Computed values

| Formula | Space group | System | Theory | Remark | Result | expt. |
|---|---|---|---|---|---|---|
| L12 ScPt3 | Pm-3m | - | PBE | doubtful | density of states within about 0.4 eV of the Fermi level 0.630 states/eV per atom | - |
| ScLiSn | F-43m | neutral Sn vacancy, 24-atom cell, from the pure elements | PET-OMat-S (machine-learned potential) | - | formation energy 3.28 eV | - |
| Mo | Im-3m | (111) surface, 6.3 Å film | BLYP | - | work function 3.24 eV | work function = 4.37 eV (single crystal, (111) face, recommended from several methods) |
| tetragonal K2LaScNb4O12 | I4/mmm | - | r²SCAN | - | theoretical band gap 0.00 eV | - |
| B2 RuAl (110) | - | 10.5 Å thick film | PBE | doubtful: it includes the strain energy of another functional's geometry | surface energy 2.24 J/m² | - |
| AlIn3O6 | R3 | - | PBE | - | static dielectric constant 13.8 | - |
| monoclinic OsFeNi2B4 | Pm | - | MS2 | - | density of states within about 0.4 eV of the Fermi level 0.382 states/eV per atom | - |
| trigonal Ta2Nb3VN6 | P3 | - | PBEsol | - | formation energy -1.31 eV per atom | - |
| In8Sb7As | Fmm2 | - | PBEsol | - | volume 33.8 Å³ per atom | - |
| tetragonal La3LuO4Cl4 | I4mm | - | PBE | - | mean electronic relative permittivity 4.288; long-wavelength refractive index (mean over directions) 2.071; birefringence (extraordinary less ordinary index) -0.068 | - |
| orthorhombic TiNiGe2 (100) | Pmn2_1 | 3.9 Å thick film | r²SCAN | - | density of states within about 0.2 eV of the Fermi level 0.465 states/eV per atom | - |
| orthorhombic CoNi2Si6 | Immm | - | r²SCAN | - | lattice constant a 3.780 Å; lattice constant b 5.334 Å; lattice constant c 11.34 Å; density 5.009 g/cm³; mean distance to the nearest neighbour 2.301 Å; mean distance from Ni to its 8 nearest neighbours 2.320 Å | - |
| rock-salt GaN | Fm-3m | - | PBEsol | - | volume 9.4 Å³ per atom | GaN (P63mc): volume = 11.52 Å³/atom (diffraction) |
| 3R-MoSe2 | - | nanosheet, 1-layer | r²SCAN+D3(BJ) | - | cleavage energy 0.44 J/m² | - |
| BiSbTe3 | - | neutral Te_Sb in a sheet, 20-atom simulation cell | r²SCAN+rVV10 | doubtful | net spin moment of the cell 0.333 μB; largest spin moment on one atom 0.103 μB | - |
| CuAl2-type Zr2Ni (101) | - | 4.1 Å thick film | PBE | - | mean distance to the nearest neighbour 2.523 Å; distance between the film's outermost nuclei 2.458 Å; shortest distance between two atoms 2.449 Å | - |
| Al2PAs | Cm | (010) surface, 11.9 Å film | PBE | - | ionization energy 5.50 eV | - |
| cubic GaIn3N4 | P-43m | Zn_Ga, 1 out of 4 | LDA | - | theoretical gap between filled and empty levels 0.000 eV | - |
| trigonal AuCuSn2 | P-3m1 | - | PBE | - | formation energy -0.12 eV per atom | - |
| orthorhombic PNbO4 | Cmmm | - | HSE06 | - | theoretical band gap 0.00 eV | - |
| cubic Na3AgIn2 | Fd-3m | neutral V_Ag, 24-site supercell, all Δμ = 0 relative to the elemental phases | LAK | doubtful: it includes the strain energy of another functional's geometry | formation energy 0.40 eV | - |
| rhombohedral Cd2SSe (11-20) | R-3m | 7.8 Å thick film | PBEsol | - | surface energy 0.57 J/m² | - |
| monoclinic Si5C | C2/m | neutral V_Si (site 4 of 5), C-rich limit, 24-atom supercell | RPBE | - | formation energy 2.38 eV | - |
| As | - | nanosheet, biaxially strained in-plane by +2% | HSE06+D3(BJ) | - | theoretical widest gap near the Fermi level 0.542 eV; theoretical gap between filled and empty levels 0.542 eV | - |
| m-HfO2 (010) | - | 5.2 Å thick film | PBEsol | - | surface energy 2.68 J/m² | - |
| CdZn3O4 | P3m1 | - | r²SCAN | - | theoretical band gap 0.58 eV | CdZn3O4 (alloy, P63mc): band gap = 2.46 eV (film, near-band-edge luminescence) |
| TiSi | Cmmm | (100) surface, 7.3 Å film | WC | - | work function 3.69 eV | - |
| monoclinic Ir2MoWO10 | Cm | - | PET-MAD-S 1.6 (machine-learned potential) | - | volume 13.0 Å³ per atom | - |
| orthorhombic CoNiB2 (010) | Amm2 | 8.6 Å thick film | r²SCAN | - | work function 4.97 eV | - |
| trigonal SiGe | P3m1 | Al_Si, 1 out of 18 | vdW-DF-cx | doubtful: it includes the strain energy of another functional's geometry | substitution energy 0.32 eV | - |
| SnCu | - | (10-10)-oriented slab, t ≈ 11 Å, outermost Sn atoms replaced with Al | RPBE | doubtful | density of states within about 0.2 eV of the Fermi level 0.451 states/eV per atom | - |
| orthorhombic Hg2ZnTe3 | Imm2 | Bi_Te (next to 2 Hg and 2 Zn), 16.7% Bi doping | PBE | - | lattice constant a 4.620 Å; lattice constant b 13.85 Å; lattice constant c 6.488 Å; mean distance from the doped site to its 4 nearest neighbours 2.809 Å; change in volume per atom 1.068 % | - |